KNb4O6 (P4/mmm): calculated and measured properties

Volume. Calculations give 13.13 Å³/atom with GGA-PBE and 12.9 Å³/atom with r²SCAN. Measurements give 12.86 Å³/atom (diffraction).